{"compound": "NaAlGe", "space_group": "P4/nmm", "method": "rVV10", "formation energy [eV/atom]": -0.2}
{"compound": "pyrite-type ruthenium disulfide", "space_group": "Pa-3, #205", "method": "BLYP", "calculated least direct gap [eV]": 0.86, "observed": "smallest direct gap 1.85 eV"}
{"compound": "K2NiF4-type strontium orthotitanate", "method": "vdW-DF2", "volume [Å³/atom]": 14, "observed": "volume 13.58 Å³/atom (diffraction)"}
{"compound": "neodymium(III) telluride (Nd2Te3)", "space_group": "Pnma, #62", "method": "PBE0", "formation energy [eV/atom]": -1.8, "observed": "Nd2Te3 (phase not stated): formation enthalpy -190 kcal/mol (298 K)"}
{"compound": "Ti2AlC MAX phase", "space_group": "P63/mmc", "method": "SCAN", "elastic constant C33 [GPa]": 289, "elastic constant C44 [GPa]": 118, "elastic constant C66 [GPa]": 132}
{"compound": "hexagonal iron germanide", "method": "vdW-DF2", "formation energy [eV/atom]": 0.1}
{"compound": "yttrium dialuminide (YAl2)", "space_group": "Fd-3m, #227", "method": "SCAN", "elastic constant C33 [GPa]": 184, "elastic constant C44 [GPa]": 57.3, "elastic constant C66 [GPa]": 57.3}
{"compound": "LBO (lithium triborate)", "space_group": "Pna21, #33", "method": "vdW-DF-cx", "lattice constant a [Å]": 8.415, "lattice constant b [Å]": 7.393, "lattice constant c [Å]": 5.202, "observed": "a = 8.439, b = 7.372, c = 5.195 Å (123 K, diffraction, on the paper's own axes)"}
{"compound": "cooperite (platinum(II) sulfide)", "method": "HSE06", "calculated least direct gap [eV]": 1.81, "observed": "optical gap 0.8 eV (298 K)"}
{"compound": "inverse spinel iron orthotitanate", "space_group": "Imma, #74", "method": "PBEsol", "isotropic shear modulus [GPa]": 44.3, "isotropic Young's modulus [GPa]": 123, "isotropic Poisson's ratio": 0.384}
{"compound": "orthorhombic potassium thioantimonate", "method": "r²SCAN+D3", "remark": "without LO-TO splitting", "highest zone-center phonon [cm-1]": 379, "observed": "highest zone-centre phonon 390 cm⁻¹ (powder, Raman)"}
{"compound": "szomolnokite (FeSO4·H2O)", "space_group": "C2/c, #15", "method": "BEEF-vdW", "lattice constant a [Å]": 7.127, "lattice constant b [Å]": 7.779, "lattice constant c [Å]": 7.800, "cell angle β [degrees]": 115.43, "observed": "a = 7.086, b = 7.55 Å (295 K, synchrotron powder X-ray diffraction, on the paper's own axes)"}